When the (110) surface of chalcopyrite BeGeN₂ is calculated with DFT-r2SCAN, the ionization energy is 6.19 eV.

We ran harmonic phonons (r²SCAN+U, with PBEsol+U's Born charges) on Fe2SiO4 (Pnma) (element: Fe) and found that its lowest optical phonon at Γ (negative if imaginary) by r2SCAN+U is 40 cm⁻¹, its highest phonon at Γ without the LO shift by r2SCAN+U is 947 cm⁻¹, its lowest phonon among the waves that double the cell (negative if imaginary) by r2SCAN+U is 32 cm⁻¹, its most imaginary phonon (negative, or 0 if there is none) by r2SCAN+U is 0 cm⁻¹, its top of the phonon spectrum by r2SCAN+U is 1009 cm⁻¹ and its mean phonon frequency by r2SCAN+U is 409 cm⁻¹. Measurements on it find a highest zone-centre phonon of 947 cm⁻¹ (293 K, polarized Raman spectroscopy).

We ran DFT-r2SCAN on Li₂Sb₃Ti₃ (P6₃/mcm) and found that its largest atomic moment is 0.93 μB, its magnetisation is 0.00 T, its size of the spin polarisation at Fermi level is 0.00 % and its lead of parallel spins over the best other order is -17 meV per magnetic atom.

When chalcopyrite Sb₂SiZn (gap: own, wavelength: 589, thickness: 500) is calculated with r²SCAN with independent particles and r²SCANh's gap, at long wavelengths, the long-wave refractive index by independent particles is 3.56 and the long-wave birefringence by independent particles is 0.025.

When Ir4Ge3As2Se3 (P1) is calculated with r²SCAN+rVV10, the net moment is 0.00 μB/atom.

We ran r²SCAN+U+rVV10 on the (010) surface of F₆Na₂OW (Cm) (remark: perhaps lowered by a distortion) and found that its surface energy is 0.37 J/m2.

We ran DFT-r2SCAN on the (010) surface of AuGaS₂ (Ibam) and found that its ionization energy is 5.33 eV.

When GeMg₃N (Pm3̄m) is calculated with DFT-r2SCAN, the width of the hyperbolic range of photon energy is 0.00 eV, the chroma C* is 32, the lightness L* is 49, the redness a* is 31, the yellowness b* is -9 and the least plasma energy over polarisations is 4.20 eV.

We ran Boltzmann equation in PET-MAD, on a structure that the potential relaxed and DFT didn't on Li2MgSiS4 (I-4) (temperature: 300) and found that its share of the lattice thermal conductivity that is tunnelling between modes at 300 K by the Boltzmann equation in a learned potential is 1.04 %, its share of the heat-carrying phonons' scattering that is by four-phonon collisions at 300 K by the Boltzmann equation in a learned potential is 11.1 %, its free path beyond which half of the heat is carried at 300 K by the Boltzmann equation in a learned potential is 84.0 nm, its lattice thermal conductivity along a at 300 K by the Boltzmann equation in a learned potential is 9.56 W/(m K), its lattice thermal conductivity along b at 300 K by the Boltzmann equation in a learned potential is 9.56 W/(m K) and its lattice thermal conductivity along c at 300 K by the Boltzmann equation in a learned potential is 12.84 W/(m K).

When Nb₃Si₈Tc (I4/mmm) is calculated with DFT-r2SCAN, the net moment is 0.00 μB/atom.

When NiF2 (Pbcn) is calculated with hybrid HSE06, at 300 K with vibrations, the volume at 300 K with vibrations by HSE06 is 11.23 Å³ per atom. As measured, NiF2 (P42/mnm) has a volume of 11.12 Å³/atom (diffraction).

We ran DFT-r2SCAN on InLi₂Pt (P4/nmm) and found that its shear modulus is 18 GPa and its Young's modulus is 50 GPa.

We ran DFT-r2SCAN on the (103) surface of As₄CuGaSi₂ (I4̄) and found that its surface energy is 0.86 J/m2.

We ran r²SCAN+U on Co3Mn5O16 (Cm) and found that its calculated least direct gap is 1.38 eV.

When Bi₃In₄Sb (P4mm) is calculated with HSE06, intrinsic part, bands filled at 300 K, the spin Hall conductivity in HSE06 is 679 ħ/e S/cm and the spin Hall conductivity in HSE06 with the spin along its own flow is 267 ħ/e S/cm.

When CaS₂Tl₂ (R3̄m) (temperature: 900, bands: hse06, carriers: holes, doping: 19) is calculated with strained cells' levels (r²SCAN, without spin-orbit coupling), the holes' deformation potential is 2.3 eV.

When Y2PaRh2 (C2/c) is calculated with DFT-PBEsol, the net moment is 0.00 μB/atom.

We ran r²SCAN with independent particles and HSE06's gap, where absorption reaches 1 per μm on NaScTi2O6 (R-3) (gap: HSE06, wavelength: 589, thickness: 500) and found that its photon energy at which absorption reaches 1 per μm is 5.39 eV.

When Cu₃La₂Sb₄Sc (I4̄2d) (temperature: 300, bands: hse06) is calculated with Boltzmann transport at a constant relaxation time (r²SCAN's bands fitted to HSE06's, with spin-orbit coupling), the Seebeck coefficient without doping at 300 K is -52 μV/K.

We ran Boltzmann equation in the hybrid HSE06 on Li2VO2F (P-3m1) (temperature: 300) and found that its mean width of the phonons, as a share of their frequency, at 300 K by the Boltzmann equation in HSE06 is 5.10 % and its share of the lattice thermal conductivity that is tunnelling between modes at 300 K by the Boltzmann equation in HSE06 is 8.59 %.

We ran r²SCAN's bands fitted to HSE06's (with spin-orbit coupling) on 6H-CSi (P6₃mc) and found that its band gap of the bands used, in HSE06 with spin-orbit coupling is 2.91 eV.

When Fe3Pd (Pm-3n) is calculated with DFT-r2SCAN, the calculated band gap is 0.00 eV.

We ran r²SCAN+rVV10 on the (001) surface of InZr2Se4 (P2/m) and found that its surface energy is 0.17 J/m2.

When Al₃Mn₄Si₄ (I4/mmm) is calculated with DFT-r2SCAN, the energy of formation is -0.28 eV/atom.